Computed values

monoclinic dirubidium molybdate was studied in DFT-PBE, where its cell volume per atom equals 21 Å³/atom. In experiments on it, the volume is 20.24 Å³/atom (diffraction).